{"formula": "BaFeO₃", "sg": "#12", "xc": "r2SCAN", "mean atomic volume [Å³/atom]": 12.9, "lab value": "BaFeO3 (R3m): volume 13.08 Å³/atom (293 K, diffraction)"}
{"formula": "PdSe₂Br₆", "sg": "#12", "xc": "HSEsol", "mean atomic volume [Å³/atom]": 35.2}